1. ScAgTe2 (space group P-421m), (001) surface, 13.7 Å film: HISS+SOC conduction band minimum below the vacuum level 3.92 eV
2. AsBiNa6 (11-20) (space group P-6m2, No. 187), d_slab = 5.2 Å: HSE conduction band minimum below the vacuum level 2.38 eV
3. BaS2 (space group C2/c), (010) surface, 4.7 Å film: SCAN conduction band minimum below the vacuum level 3.10 eV
4. BaBiHgNa (110) (space group F-43m, No. 216), d_slab = 8.5 Å: r²SCAN conduction band minimum below the vacuum level 3.01 eV
5. GeO6Pd2, neutral missing oxygen atom (next to 3 Pd) in a sheet, simulation box of 27 atoms: rMGGAC (remark: doubtful) conduction band minimum below the vacuum level 7.02 eV
6. C2GeSi (100) (space group Ama2, No. 40), d_slab = 7.9 Å: GGA-PBEsol conduction band minimum below the vacuum level 4.57 eV
7. RbMgAgTe2 (space group I-4m2), (100) surface, 11.2 Å film: SOGGA conduction band minimum below the vacuum level 2.93 eV
8. O4Ra2Zr (001) (space group I4/mmm, No. 139), d_slab = 13.8 Å: r2SCAN+rVV10 conduction band minimum below the vacuum level 0.67 eV
9. HfKO3 (001) (space group C2/c, No. 15), d_slab = 8.3 Å: GGA-PBEsol conduction band minimum below the vacuum level 2.41 eV
10. Mo5S3Se7 (space group Cm), sheet, 2 layers: r2SCAN+D3(BJ) (remark: doubtful) conduction band minimum below the vacuum level 4.20 eV
11. Ba2LaRhO6 (space group Fm-3m), (110) surface, 6.0 Å film: HSE conduction band minimum below the vacuum level 2.80 eV
12. PbClI (space group P3m1), sheet, 3 layers: MS0 (remark: doubtful) conduction band minimum below the vacuum level 3.65 eV
13. AlBiO3 (100) (space group Pnma, No. 62), d_slab = 8.1 Å: r²SCAN conduction band minimum below the vacuum level 2.88 eV
14. C2CsK (010) (space group Pnma, No. 62), d_slab = 14.6 Å: GGA-PBEsol conduction band minimum below the vacuum level 0.81 eV
15. HfSSe, neutral selenium-on-hafnium antisite defect (next to 2 S and 4 Se) in a sheet, simulation box of 36 atoms: GGA-PBEsol conduction band minimum below the vacuum level 5.09 eV
16. AsO3Sb (space group P2_1/c, No. 14), two-dimensional crystal, 3L: r2SCAN+D3(BJ) conduction band minimum below the vacuum level 2.01 eV
17. BCdLiO3 (110) (space group P-1, No. 2), d_slab = 8.8 Å: r2SCAN+D3(BJ) conduction band minimum below the vacuum level 2.60 eV
18. BaPZn, film, in (010) orientation,, ca. 12 Å thick, in the ordered crystal's own setting, outermost Zn sites occupied by Cd: r²SCAN conduction band minimum below the vacuum level 2.68 eV
19. BiO5RbSr2 (100) (space group Immm, No. 71), d_slab = 6.3 Å: HISS+SOC conduction band minimum below the vacuum level 2.41 eV
20. BrI4Na5 (110) (space group I4/mmm, No. 139), d_slab = 12.7 Å: GGA-PBEsol conduction band minimum below the vacuum level 2.26 eV
21. Rb2SnSrTe4 (001) (space group I-42m, No. 121), d_slab = 19.9 Å: GGA-PBEsol conduction band minimum below the vacuum level 4.29 eV
22. anatase O2Ti (101) (space group I4_1/amd, No. 141), d_slab = 7.0 Å: r²SCAN conduction band minimum below the vacuum level 4.74 eV; vs experiment: O2Ti (anatase, I41/amd): electron affinity = 4.2 eV
23. GeS (space group P3m1, No. 156), two-dimensional crystal, 3L: HSEsol (remark: doubtful) conduction band minimum below the vacuum level 5.76 eV; vs experiment: GeS (Pnma): electron affinity = 4.11 eV (photoemission ionisation energy minus band gap)
24. AuBa2N (11-20) (space group R-3m, No. 166), d_slab = 14.0 Å: r²SCAN conduction band minimum below the vacuum level 1.87 eV
25. BaAuBiSe3 (space group P21/m), (001) surface, 9.1 Å film: HSE conduction band minimum below the vacuum level 3.58 eV
26. KS2Yb, film, in (11-20) orientation,, with a thickness of about 8 Å: r²SCAN (remark: 4f levels left out) conduction band minimum below the vacuum level 2.00 eV
27. YGaN2 (space group P3m1), (11-20) surface, 3.5 Å film: TM conduction band minimum below the vacuum level 2.16 eV
28. Na2RbSe4Ta (100) (space group I-42m, No. 121), d_slab = 7.5 Å: r2SCAN+D3(BJ) conduction band minimum below the vacuum level 3.54 eV
29. MoS2Se2W (space group C2/m, No. 12), two-dimensional crystal, 3L: HSE06+D3 (remark: doubtful) conduction band minimum below the vacuum level 3.47 eV
30. AsSe2 (space group C2, No. 5), two-dimensional crystal, 2L: TASK (remark: doubtful) conduction band minimum below the vacuum level 3.11 eV
31. GdO4V, film, in (100) orientation,, t ≈ 7 Å, outermost O atoms replaced with S: HSE conduction band minimum below the vacuum level 4.36 eV
32. ZrPt2S2Se4 (space group Cm), sheet, 4 layers: rVV10 (remark: doubtful) conduction band minimum below the vacuum level 5.18 eV